First-principles data

[r2SCAN] pyrite-type GeN2, P = 5 GPa (remark: without LO-TO splitting): highest zone-center phonon frequency = 1002 cm-1
[r2SCAN] Sr6AsN (C2/m), -3% strain along the [100] axis, no transverse cell relaxation (remark: without LO-TO splitting): highest zone-center phonon frequency = 304 cm-1
[PBEsol] Ta3AlC2 (P6_3/mmc), P = 16 GPa (remark: without LO-TO splitting): highest zone-center phonon frequency = 760 cm-1
[r2SCAN] Li4HF3 (Pm-3m), +0.75% [110]/[001] shear strain (remark: without LO-TO splitting): highest zone-center phonon frequency = 985 cm-1
[HSE06] In2Al2NAs3 (P3m1), on the lattice of In2Al2NP3 (remark: without LO-TO splitting): highest zone-center phonon frequency = 565 cm-1
[SevenNet-0 (machine-learned potential)] KLiSe (P-6m2) (remark: without LO-TO splitting): highest zone-center phonon frequency = 306 cm-1
[r2SCAN] CoPt2 (Immm) (remark: without LO-TO splitting): highest zone-center phonon frequency = 191 cm-1
[rVV10] H5NI2 (Imm2) (remark: without LO-TO splitting): highest zone-center phonon frequency = 3116 cm-1
[PET-OMat-S (machine-learned potential)] wurtzite SiGe (P6_3mc), +3.6% [11-20]/[0001] shear strain (remark: without LO-TO splitting): highest zone-center phonon frequency = 398 cm-1; vs measured: Si0.5Ge0.5 (diamond-type random alloy, Fd-3m): highest zone-centre phonon 490 cm⁻¹ (film, 300 K, Raman scattering)
[PBEsol] HfPt2Ga (P63/mmc), +0.75% biaxial strain in the (11-20) plane (remark: without LO-TO splitting): highest zone-center phonon frequency = 228 cm-1
[HSE06] Sr2Ca2Bi2S (I4/mmm), ε_[001] = -3%, uniaxial (remark: without LO-TO splitting): highest zone-center phonon frequency = 381 cm-1
[CHGNet 0.3.0 (machine-learned potential)] Pb2SeTe (R-3m), (0001) biaxial strain, ε = +1.5% (remark: without LO-TO splitting): highest zone-center phonon frequency = 103 cm-1
[MACE-MPA-0 (machine-learned potential)] In2S3 (Pbcn) (remark: without LO-TO splitting): highest zone-center phonon frequency = 318 cm-1; vs measured: In2S3 (tetragonal defect spinel, I41/amd): highest zone-centre phonon 367 cm⁻¹ (Raman scattering)
[r2SCAN] Ti2GaN (R-3m), +0.75% shear strain between [1-100] and [0001] (remark: without LO-TO splitting): highest zone-center phonon frequency = 598 cm-1
[PBEsol+D3] MgPbF6 (R-3) (remark: without LO-TO splitting): highest zone-center phonon frequency = 522 cm-1
[PBEsol] Ca5B3O9F (Cm) (remark: without LO-TO splitting): highest zone-center phonon frequency = 1325 cm-1
[r2SCAN] Li5AgH4At2 (C222) (remark: without LO-TO splitting): highest zone-center phonon frequency = 901 cm-1
[PET-OMAD-S (machine-learned potential)] TiTaNbAl (F-43m) (remark: without LO-TO splitting): highest zone-center phonon frequency = 310 cm-1
[r2SCAN] Nb7Cu (P4/mmm), at the lattice parameters of Nb7Au (remark: without LO-TO splitting): highest zone-center phonon frequency = 235 cm-1
[PBEsol] YCuZn (Cmcm) (remark: without LO-TO splitting): highest zone-center phonon frequency = 196 cm-1
[r2SCAN] TaVSi2Sb2 (P4mm) (remark: without LO-TO splitting): highest zone-center phonon frequency = 386 cm-1
[HSE06] MgTiO3 (Cmcm) (remark: without LO-TO splitting): highest zone-center phonon frequency = 733 cm-1; vs measured: MgTiO3 (R-3): highest zone-centre phonon 714 cm⁻¹ (powder, 293 K, Raman spectroscopy)
[r2SCAN] Au2ZnSiTe4 (I-4) (remark: without LO-TO splitting): highest zone-center phonon frequency = 325 cm-1
[GFN1-xTB (tight binding)] GaAl3SbAs3 (P3m1) (remark: without LO-TO splitting): highest zone-center phonon frequency = 386 cm-1